First-principles data

Cs₂ZnI₄ (cesium tetraiodozincate) (Pnma, no. 62)
functional: hybrid DFT (HSE06)
theoretical band gap: 4.34 eV

ferroelectric orthorhombic zirconia
functional: an optimally tuned hybrid with spin-orbit coupling
theoretical band gap: 5.95 eV
measured: ZrO2 (phase not stated): band gap 5.8 eV

ZrSnO₄ (P2/c, no. 13)
functional: HSE06+D3
theoretical band gap: 5.43 eV

Na₂Ge(OH)₆ (sodium hexahydroxogermanate) (R3̄, no. 148)
functional: r2SCAN+rVV10
theoretical band gap: 4.98 eV

Sb₂TeS₂ (R3m, no. 160)
functional: HSE06+D3
theoretical band gap: 0.83 eV

pyrochlore bismuth stannate
functional: an optimally tuned hybrid with spin-orbit coupling
theoretical band gap: 3.68 eV
measured: Bi2Sn2O7 (phase not stated): optical gap 2.79 eV (powder, direct-transition Tauc plot, UV-vis diffuse reflectance)

SrSe₃ (Aea2, no. 41)
functional: QSGW
theoretical band gap: 2.01 eV

Zr₃WN₆ (Cmc2₁, no. 36)
functional: hybrid DFT (HSE06)
theoretical band gap: 2.60 eV

spinel cadmium indium sulfide
functional: hybrid DFT (HSE06)
theoretical band gap: 2.29 eV
measured: band gap 2.3 eV (thiospinel, powder, UV-vis/NIR diffuse reflectance)

K₂BaSnTe₄ (P2₁2₁2, no. 18), spin polarisation off
functional: hybrid DFT (HSE06)
theoretical band gap: 1.72 eV

AgHgS (C2/m, no. 12)
functional: hybrid DFT (HSE06)
theoretical band gap: 2.29 eV

SmFeAl4 (Pmma)
functional: DFT (r2SCAN)
remark: 4f levels left out
theoretical band gap: 0.00 eV

Sc₄SeS₅ (C2/m, no. 12)
functional: hybrid DFT (HSE06)
theoretical band gap: 0.91 eV

InGeSe (R3̄m, no. 166), start: r²SCAN
functional: GW (G₀W₀@r2SCAN)
theoretical band gap: 0.78 eV

Y4Zr3O12 (P-1)
functional: r2SCAN+rVV10
theoretical band gap: 4.70 eV

Sr3WO6 (P21/c)
functional: r2SCANh
theoretical band gap: 4.37 eV

ErAgTe₂ (P3m1, no. 156)
functional: hybrid DFT (HSE06)
remark: 4f levels left out
theoretical band gap: 1.70 eV

BiCrTeO₆ (P3̄1c, no. 163)
functional: DFT (r2SCAN)
theoretical band gap: 2.20 eV

Tl₆WO₁₂ (R3̄, no. 148)
functional: hybrid DFT (HSE06)
theoretical band gap: 1.37 eV

In2TeS2 (I41md)
functional: hybrid DFT (HSE06)
theoretical band gap: 2.50 eV

KGaO₂ (potassium metagallate) (Ima2, no. 46)
functional: hybrid DFT (HSE06)
theoretical band gap: 4.67 eV

Ba₄Ce₂In₂O₁₁ (Pm, no. 6)
functional: DFT (r2SCAN)
theoretical band gap: 2.33 eV

Cd₂Sn₂Sb₃P (C2, no. 5)
functional: hybrid DFT (HSE06)
theoretical band gap: 0.35 eV

Mo₃NiB₃ (Cmcm, no. 63)
functional: DFT (r2SCAN)
theoretical band gap: 0.00 eV

LiCuO (I4/mmm, no. 139)
functional: r2SCAN+U
theoretical band gap: 1.97 eV

ZrSn2O6 (P-31m)
functional: DFT (r2SCAN)
theoretical band gap: 3.94 eV

hexagonal perovskite barium nickelate
functional: hybrid DFT (HSE06)
theoretical band gap: 3.25 eV

AgGaGeS₄ (AGGS) (I4̄, no. 82)
functional: hybrid DFT (HSE06)
theoretical band gap: 3.07 eV
measured: AgGaGeS4 (Fdd2): band gap 2.8 eV

delafossite copper aluminum oxide (R3̄m, no. 166)
functional: hybrid DFT (HSE06)
theoretical band gap: 3.49 eV

Al₄C₂SeS (P3m1, no. 156)
functional: hybrid DFT (HSE06)
theoretical band gap: 3.32 eV

BiInS₄ (P2/m, no. 10)
functional: hybrid DFT (HSE06)
theoretical band gap: 0.00 eV

zinc blende magnesium selenide
functional: DD-r2SCANH with spin-orbit coupling
theoretical band gap: 4.51 eV
measured: band gap 4.0 eV (zincblende)